First-principles data

When triclinic Bi₂SiO₅ (bismuth metasilicate) [P1̄, no. 2] is calculated with hybrid DFT (HSE06), the calculated band gap is 4.10 eV.
When monoclinic NbI₄ (niobium tetraiodide) [Cc, no. 9] is calculated with hybrid DFT (HSE06), the calculated band gap is 0.90 eV.
When orthorhombic PdK₂Te₂ [Immm, no. 71] is calculated with HSE06 with spin-orbit coupling, the calculated band gap is 0.72 eV.
When Y5Co2 [C2/c] is calculated with DFT-PBE, the calculated band gap is 0.00 eV.
We ran hybrid DFT (HSE06) on cubic BiTlCs₂F₆ [Fm3̄m, no. 225] and found that its calculated band gap is 3.91 eV.
When tetragonal Zn₂PtEuGe [I4mm, no. 107] is calculated with DFT (r2SCAN), the calculated band gap is 0.00 eV.
We ran r2SCAN+U on tetragonal LuNbO₄ (lutetium niobate) [P4/nbm, no. 125] and found that its calculated band gap is 3.95 eV.
When smithsonite (zinc carbonate) is calculated with DD-r2SCANH with spin-orbit coupling, the calculated band gap is 7.68 eV.
In experiments on As2Se2S (amorphous), the optical gap is 1.94 eV. When monoclinic As₂Se₂S [Cm, no. 8] is calculated with vdW-DF3-opt2, the calculated band gap is 0.50 eV.
As measured, TlCl (Pm-3m) has a band gap of 3.2 eV (single crystal, luminescence excitation spectra). When TlCl [Pm-3m] is calculated with an optimally tuned hybrid with spin-orbit coupling, the calculated band gap is 2.85 eV.
When Ag2MnPdF6 [P4/mmm] is calculated with r2SCAN+U, the calculated band gap is 0.14 eV.
We ran hybrid DFT (HSE06) on antifluorite lithium selenide and found that its calculated band gap is 3.81 eV.
We ran DFT (r2SCAN) on Ba2CuHgO4 [P4/mmm] and found that its calculated band gap is 0.36 eV.
We ran DFT (r2SCAN) on Fe4Ni4C [I4/mmm] and found that its calculated band gap is 0.00 eV.
We ran hybrid DFT (HSE06) on monoclinic SnBeLi₂Se₄ [Pc, no. 7] and found that its calculated band gap is 2.73 eV.
We ran r2SCAN+U on rhombohedral CoCuLa₂O₆ [R3̄, no. 148] and found that its calculated band gap is 0.67 eV.